When Co3Cu7 [C2/m, #12] is calculated with PET-OMat-S (machine-learned potential), the volume is 12 Å³ per atom.

We ran LDA on BeMg2Te3 [Cmc2_1, #36] and found that its formation energy is -0.7 eV per atom.

We ran vdW-DF-cx+SOC on U3Fe2NiAl3 [P-62m, #189] and found that its density of states within about 0.2 eV of the Fermi level is 1.683 states/eV per atom, its largest spin moment on one atom is 1.043 μB and its largest orbital moment on one atom, in size is 1.059 μB.

When AuAg4 [Immm, #71] is calculated with GGA-PBEsol, the density of states within about 0.2 eV of the Fermi level is 0.251 states/eV per atom.

In experiments on unstrained In2S3 (R-3c), the volume is 21.83 Å³/atom (diffraction). When In2S3 [R-3c, #167] (under uniaxial strain of +1% in the [11-20] direction) is calculated with HSE06, the volume is 22 Å³ per atom.

When CuGeSiP3 [Cc, #9] is calculated with GGA-PBEsol (remark: doubtful: the gap is so narrow that the bands may be inverted), the mean electron effective mass is 0.28 electron masses.

When MgTiFe4 [F-43m, #216] (under uniaxial strain of -0.5% in the [111] direction) is calculated with SevenNet-0 (machine-learned potential), the energy relative to the unstrained cell is 0.195 meV/atom and the uniaxial stress, positive in tension is -0.969 GPa.

When Fe3Pd5 [P4/mmm, #123] (under uniaxial strain of -1.6% in the [100] direction) is calculated with MEAM (force field), the volume is 14 Å³ per atom.

We ran HSE06+D3 on C6H16B2Cl4N2 [P-1, #2] (under biaxial strain of +1.5% in the (001) plane) and found that its volume is 10 Å³ per atom.

We ran r²SCAN on RuCo3GeSi3 [R3, #146] (remark: doubtful: it includes the strain energy of another functional's geometry) and found that its formation energy is -0.4 eV per atom.

When D022 InPd3 is calculated with GGA-PBEsol, the volume is 16 Å³ per atom.

When Cd2Ga2Sn3 [C2/c, #15] (P-1 ordered phase, 75% dissimilar pairs) is calculated with r²SCAN, the formation energy is 0.1 eV per atom.

We ran LDA on CrB-type VB [Cmcm, #63] (under uniaxial strain of -2.25% in the [100] direction) and found that its density of states within about 0.2 eV of the Fermi level is 0.311 states/eV per atom and its mean Fermi velocity is 4.120 10⁵ m/s.

When Na3LaAs2 [P-3m1, #164] is calculated with r²SCAN, the onset of strong absorption (10 per μm) is 1.941 eV, the reflectance at 589 nm is 41.98 %, the refractive index at 589 nm is 4.414, the extinction coefficient at 589 nm is 1.058, the refractive index at 193 nm is 0.973 and the extinction coefficient at 193 nm is 1.797.

When LuScSi [I4/mmm, #139] (under biaxial strain of -1% in the (001) plane) is calculated with LDA, the computed band gap is 0.0 eV.

When TaFe2Al [P4/mmm] is calculated with HSE06, the volume is 13 Å³ per atom.

We ran HSE06 on UCoGa5 [P4/mmm, #123] and found that its density of states within about 0.2 eV of the Fermi level is 0.297 states/eV per atom.

We ran HISS on V6MnCo [Cmmm, #65] (P4/mmm site ordering) and found that its density of states within about 0.4 eV of the Fermi level is 0.680 states/eV per atom.

We ran HSE06 on rock-salt SnTe [Fm-3m] (remark: doubtful: it includes the strain energy of another functional's geometry) and found that its energy relative to the I4/mmm structure is -57.18 meV/atom.

We ran GGA-PBEsol on Ir5Co [C2/m, #12] (magnetic moments in a 120° spiral) and found that its computed band gap is 0.0 eV.

When Ba5Sb2OTe [P4/mmm, #123] is calculated with MACE-MPA-0 (machine-learned potential), the lowest optical phonon at the zone centre (negative if imaginary) is 30.48 cm⁻¹.

We ran PBE0 on C12H6N2O2S [P21/c] (at 4 GPa) and found that its computed smallest direct gap is 3.723 eV.

When Mg3Ag4Al [I4/mmm, #139] (lattice parameters set to Mg3Pd4Al values) is calculated with GGA-PBEsol, the computed band gap is 0.0 eV.

When YbHOSe [P21/m] is calculated with GGA-PBEsol, the volume is 15 Å³ per atom.

We ran HSE06+D3(BJ) on C10H24P2O4 [C2/m, #12] and found that its computed band gap is 4.8 eV.

When Sr2CuF8 [C2/m, #12] (lattice parameters set to Ca2CuF8 values) is calculated with PBEsol+DMFT, the computed band gap is 0.0 eV.

We ran PBEsol+SOC on VCdBr4 [C2/m, #12] (parallel spins) and found that its largest spin moment on one atom is 2.598 μB and its largest orbital moment on one atom, in size is 0.017 μB.

When Gd3In5O12 [Ia-3d] is calculated with r²SCAN, the largest spin moment on one atom is 6.954 μB, the Poisson's ratio (Hill average) is 0.322, the longitudinal speed of sound in a polycrystal is 5.435 km/s, the transverse speed of sound in a polycrystal is 2.785 km/s and the elastic Debye temperature is 385.2 K.

We ran TPSS on rutile-type TaO2 and found that its density of states within about 0.2 eV of the Fermi level is 0.377 states/eV per atom.

When NbAs2 [C2/m, #12] (under biaxial strain of -1% in the (100) plane) is calculated with r²SCAN, the longest distance from As to its first shell of neighbours is 3.072 Å and the strain normal to the (100) plane is 0.560 %.

We ran GGA-PBEsol on HgPbSe [P3m1, #156] and found that its lowest optical phonon at the zone centre (negative if imaginary) is 59.93 cm⁻¹.

When Y6NiGe2 [P-62m, #189] (under biaxial strain of -1% in the (10-10) plane) is calculated with r²SCAN, the lattice constant c is 4.188 Å, the density is 5.463 g/cm³, the mean distance to the nearest neighbour is 2.991 Å, the shortest distance from Y to its first shell of neighbours is 2.881 Å, the longest distance from Y to its first shell of neighbours is 3.515 Å and the strain normal to the (10-10) plane is 1.174 %.